According to DFT-r2SCAN, a 2D sheet of Bi3SbTe6 (+0.5% uniaxial strain along the shortest lattice vector) (remark: doubtful) has an electron affinity of 4.42 eV.
At the revPBE level, ordered Sn0.5Ge0.25Si0.25O2 (space group Cmm2) (+3% (010) biaxial strain) shows a calculated electronic band gap of 0.38 eV.
At the LAK level, a 2D sheet of GeSe (ε_yy = +1.6%, other strain components zero, y in-plane and ⊥ shortest lattice vector) (remark: doubtful) shows an E_vac − E_VBM of 6.26 eV.
According to DFT-PBEsol, ordered CsSn0.5Ge0.5Br3 (space group P4/m) (+2.4% (100) biaxial strain) has a unit-cell edge length c of 5.773 Å, a theoretical density of 4.293 g/cm^3, a mean nearest-neighbour (NN) spacing of 2.998 Å, a shortest center-to-vertex distance in the Br coordination polyhedron of 2.740 Å, a distance from bromine to the furthest atom in its first coordination sphere of 2.901 Å and a (100) out-of-plane strain of -2.223 %.
According to DFT-PBE, NbYO4 (space group P2/c) has an electron band mass of 1.98 m_e.
According to SevenNet-l3i5 (machine-learned potential), Cd2BeSSe2 (space group I-4m2) has a heat of formation of -0.65 eV per atom.
At the PBEsol+U level, Li2HfMoO6 (space group R-3) shows an atomic volume of 10.7 Å^3/atom.
According to HSE06@PBE, AlCs3O3 (space group P21/c) has a calculated electronic band gap of 4.18 eV.
At the PBE0 level, ordered AlP0.25Sb0.75 (space group Pmm2) (+1% (001) biaxial strain) shows a calculated E_g (direct) of 1.983 eV.
At the PET-MAD-S 1.6 (machine-learned potential) level, Al4Zr2C5 (space group R-3m) (+0.75% biaxial strain in the (0001) plane) shows an atomic volume of 12.2 Å^3/atom. Experiment gives unstrained Al4Zr2C5 (R3m) a volume of 11.86 Å³/atom (diffraction).
According to DFT-PBEsol, BeS2 (space group Cccm) (+1.5% (001) biaxial strain) (remark: doubtful) has a static k value of 8.5.
At the DFT-PBE level, Cs2WI6 (space group Fm-3m) shows a ν_H of 0.284, a polycrystalline longitudinal sound velocity of 1.681 km/s, an isotropic aggregate V_S of 0.923 km/s and a Debye temperature derived from elastic moduli of 85.62 K.
At the GLLB-SC level, ordered Mg0.25Hg0.5Zn0.25S (space group P3m1) shows an electron band mass of 0.15 m_e.
According to DFT-PBEsol, MnFeGe (space group P63/mmc) (+4.5% shear strain between [1-100] and [0001]) has a net magnetization of 0.90 μ_B/atom.
According to DFT-PBEsol, TaSiC2 (space group P3m1) (-1.5% (0001) biaxial strain) has a calculated electronic band gap of 0.00 eV.
At the AM05 level, B2 AuY (space group Pm-3m) shows a compression modulus of 104 GPa.
At the PBE+D3(BJ) level, MoVS2Se2 (space group P3m1) shows an atomic volume of 18.1 Å^3/atom.
According to PET-OMat-S (machine-learned potential), ordered CuS0.5Se0.5 (space group P3m1) has a lowest optical phonon frequency at Γ (imaginary shown as negative) of -37.93 cm^-1.
According to DFT (LDA), CdPbSeTe (space group R3m) (at a pressure of 4.5 GPa) has an atomic volume of 25.1 Å^3/atom.
According to HSE06@PBE, Hg3AsSe4I (space group P63mc) (at 4.5 GPa) has a calculated electronic band gap of 1.81 eV. Experimentally, Hg3AsSe4I (P63mc) has an optical gap of 2.13 eV (taken as an indirect gap, at an unstated temperature, from a Tauc plot of absorption, on a single crystal).
At the DFT-PBE level, CdHgOSe (space group P3m1) shows a density of states within about 0.2 eV of the Fermi energy of 0.190 states/eV per atom and an average v_F of 2.320 10⁵ m/s.
At the DFT-PBE level, fluorite-type CoSi2 (space group Fm-3m) (-1.2% biaxial strain in the (001) plane) shows a lowest optical phonon frequency at Γ (imaginary shown as negative) of 313.7 cm^-1.
According to DFT-r2SCAN, ordered Hf0.75Zr0.25O2 (space group P-4m2) has an atomic volume of 11.0 Å^3/atom.
At the DFT-PBEsol level, SbAlPAs (space group Cc) shows an atomic volume of 21.9 Å^3/atom.